Calculated properties

| formula | space group | system | experimental value | method | remark | calculated band gap [eV] |
|---|---|---|---|---|---|---|
| 1T-hafnium diselenide | - | under uniaxial strain of -0.8% in the [11-20] direction | unstrained HfSe2 (P-3m1): band gap 1.1 eV | HSE06+D3(BJ) | - | 0.73 |
| Fe1 Ni4 Rh1 | Amm2 | - | - | HISS | - | 0.00 |
| CaSn2Ge2 | C2/m | - | - | hybrid DFT (HSE06) | - | 0.00 |
| Ag2 Cl4 Zn1 | I-4 | - | - | HISS | - | 4.40 |
| As2 Ba1 Hf1 O8 | C2/m | - | - | QSGW | - | 8.02 |
| Ge1 In2 S1 | I-42d | - | - | hybrid DFT (HSE06) | - | 0.58 |
| Ba1 Cd1 O2 | P3_121 | - | - | DFT (LDA) | - | 1.59 |
| HfSiO4 | I41/amd | - | HfSiO4 (amorphous): band gap 6.0 eV | PBEsol+U | - | 5.22 |
| SrAuSb | P-6m2 | - | - | MS2 | - | 0.00 |
| InSbTe2Se | P21/m | - | - | HSE06+D3(BJ) | - | 0.17 |
| Ge1 La1 N1 Pd1 | P4/nmm | - | - | PBEsol+DMFT | - | 0.00 |
| NiTaO4 | F222 | on the lattice of FeTaO4 | - | HISS | doubtful | 1.65 |
| ordered AlP0.25Sb0.75 | P-4m2 | using the Ga4PSb3 cell parameters | - | r²SCAN+D3(BJ)-ATM | - | 1.12 |
| Cu1 Ga1 Hg2 S4 | I-42m | - | - | DFT (r2SCAN) | - | 0.25 |
| Hg1 Se1 Sn4 Te4 | I4mm | using the PbSn4SeTe4 cell parameters | - | hybrid DFT (HSE06) | - | 0.00 |
| Ag2AlAsS4 | P1 | +1.6% biaxial strain in the (001) plane | - | hybrid DFT (HSE06) | - | 1.89 |
| Ba2 Co1 O3 | Immm | - | - | hybrid DFT (HSE06) | doubtful | 2.14 |
| As3 P1 S6 | Pm | - | - | HSE06+D3(BJ) | - | 1.20 |
| As1 La2 Se1 | P4/mmm | - | - | LDA+SOC | - | 0.00 |
| Hf5 Ta2 | I4/mmm | - | - | r²SCAN-L | - | 0.00 |
| Al1 Ge1 Si2 | Cm | - | - | DFT (LDA) | - | 0.00 |
| Cr1 Ti2 | Cmcm | at a pressure of 8 GPa | - | HSE12 | - | 0.00 |
| Cu1 La2 Li1 Si2 | P-6m2 | - | - | hybrid DFT (HSE06) | - | 0.00 |
| tungsten(VI) oxide | P2_1/c | +1.2% shear deformation between [001] and [010] | unstrained WO3 (phase not stated): band gap 2.8 eV (indirect, approximate) | WC | - | 1.44 |